- LaAuAl5Ga (P4mm): r²SCAN density of states within about 0.4 eV of the Fermi level 0.253 states/eV per atom, energy of mixing from LaAuGa6 and LaAuAl6 in the P4/mmm structure -57.54 meV/atom
- rhombohedral Ba6Ni5O15 (R32, No. 155): r²SCAN lattice constant a 9.931 Å, lattice constant c 12.72 Å [experiment: a = 9.889, c = 12.867 Å (single crystal, single-crystal X-ray diffraction)]
- tetragonal In2Ga2BAs5 (I-4m2, No. 119), (100)-oriented surface, 4.0 Å thick layer: HSE06 electron affinity 3.85 eV
- YPd8Cu4 (C2/m): PBEsol density of states within about 0.4 eV of the Fermi level 0.875 states/eV per atom
- monoclinic Pd3Ni3Ag2Sn4 (P2/m, No. 10), neutral V_{Pd} (14-fold site), relative to the pure elements, supercell of 24 atoms: PBEsol defect formation energy 0.87 eV
- tetragonal Zr2N2O (I4/mmm, No. 139), (100)-oriented surface, 6.0 Å thick layer: r2SCAN+rVV10 surface energy 1.28 J/m²
- trigonal Yb6O6Se2S (P-31m, No. 162): r²SCAN hole mass (harmonic mean over directions) 0.684 m_e, median energy of the optical transitions 7.795 eV, energy of mixing from Yb2O2Se and Yb2O2S in the P-3m1 structure 4.766 meV/atom
- tetragonal Ag9Cu (P4/m, No. 83), (110)-oriented surface, 18.0 Å thick layer: HSE06 work function 3.92 eV
- Ge4SeSTe2, 2D slab: LDA (remark: doubtful) ionization potential 4.43 eV
- tetragonal PrMn2Ge2 (I4/mmm, No. 139), (100)-oriented surface, 3.9 Å thick layer: mBEEF work function 4.13 eV
- Ti3Ir2Pt, (101) film, about 11 Å thick ({301} on the underlying tetragonal axes), with Ni for the outermost Ir: vdW-DF2 density of states within about 0.2 eV of the Fermi level 1.097 states/eV per atom
- tetragonal Mg3HfZr12 (P4/mmm, No. 123), neutral V_{Zr} (site 4 of 5), relative to the pure elements, supercell of 32 atoms: r2SCAN-L (remark: doubtful: it includes the strain energy of another functional's geometry) defect formation energy 2.41 eV
- orthorhombic Ca2LaTaN4 (Pmn2_1, No. 31), neutral V_{La}, 32 atoms per supercell: ωB97X calculated gap between filled and empty levels 5.623 eV, net spin moment of the cell 3 μB, largest spin moment on one atom 0.549 μB
- BeO (P42/mnm), Sb substituting for Be, 1 in 32: HSE06 calculated widest gap near the Fermi level 2.160 eV, calculated gap between filled and empty levels 1.995 eV, net spin moment of the cell 1 μB, largest spin moment on one atom 0.155 μB [experiment: undoped BeO (wurtzite, P63mc): band gap 10.63 eV (77 K, direct)]
- tetragonal GaBi2 (I4/mmm, No. 139): HSE12s calculated band gap 0.00 eV
- orthorhombic ZnSnAsSb (I2_12_12_1, No. 24): r²SCAN lattice constant a 6.084 Å, lattice constant b 6.095 Å, lattice constant c 12.24 Å, density 5.571 g/cm³, mean distance to the nearest neighbour 2.570 Å, mean distance from Sn to its 4 nearest neighbours 2.733 Å
- tetragonal WRhPt14 (P4/mmm, No. 123), neutral W_{Pt} (site 2 of 5), 32 atoms per supercell: rMS-RPBEl density of states within about 0.4 eV of the Fermi level 1.124 states/eV per atom
- tetragonal InGaBi2 (I-42d, No. 122), (110)-oriented surface, 4.6 Å thick layer: r2SCAN+rVV10 (remark: doubtful: it includes the strain energy of another functional's geometry) surface energy 0.40 J/m²
- orthorhombic Pb8Te7Se (Fmm2, No. 42): PET-OMAD-S (machine-learned potential) shear modulus (Hill average) 14.28 GPa, Young's modulus (Hill average) 38.17 GPa, highest zone-centre vibration of the computed cell 102.9 cm⁻¹, energy of mixing from PbTe and PbSe in the Cmcm structure 3.879 meV/atom, Poisson's ratio (Hill average) 0.336, longitudinal speed of sound in a polycrystal 2.657 km/s
- Zr2Nb (P4/nmm), (100) surface, 8.3 Å film: r2SCAN+SOC density of states within about 0.2 eV of the Fermi level 1.313 states/eV per atom
- Ca5Au4In (P4/mmm), Pt substituting for Au (site 2 of 2), 1 in 16: SCAN+rVV10 density of states within about 0.4 eV of the Fermi level 0.528 states/eV per atom
- tetragonal BaMgAgGe2 (I-4m2, No. 119), (100)-oriented surface, 4.5 Å thick layer: HSE06 (remark: doubtful) density of states within about 0.2 eV of the Fermi level 0.367 states/eV per atom
- SrGaSi (P-6m2), In substituting for Ga, 1 in 8: r2SCAN+SOC density of states within about 0.4 eV of the Fermi level 0.337 states/eV per atom
- triclinic Au2Cu13 (P-1, No. 2): HSE06 density of states within about 0.4 eV of the Fermi level 0.232 states/eV per atom
- cubic SnF3 (Fm-3m, No. 225), (001)-oriented surface, 4.3 Å thick layer: PBEsol surface energy 0.25 J/m²
- tetragonal nickel tantalate (P4_2/mnm, No. 136): r2SCAN+rVV10 largest spin moment on one atom 1.692 μB [experiment: ordered moment 1.93 μB (for Ni, at 2 K, by neutron diffraction, on a powder)]
- monoclinic Ag7In3 (C2/m, No. 12), (100)-oriented surface, 21.9 Å thick layer: BEEF-vdW work function 4.29 eV
- rhombohedral MgHfSn2 (R-3m, No. 166), (10-10)-oriented surface, 5.7 Å thick layer: r²SCAN surface energy 0.86 J/m²
- rhombohedral barium bismuthate, (10-10)-oriented surface, 3.6 Å thick layer: r²SCAN calculated band gap 1.42 eV
- rhombohedral Mg2Sc2Pt3 (R-3m, No. 166): r2SCAN+SOC density of states within about 0.4 eV of the Fermi level 0.435 states/eV per atom
- tetragonal Na4UO5 (I4/m, No. 87), vanadium at the U position, on 1 of 4 sublattice sites: r²SCAN calculated widest gap near the Fermi level 1.716 eV, calculated gap between filled and empty levels 0.531 eV
- orthorhombic Y5Ru2Ga (Fmmm, No. 69), In_{Ga}, on 1 of 4 sublattice sites: N12 (remark: doubtful: it includes the strain energy of another functional's geometry) substitution energy 0.22 eV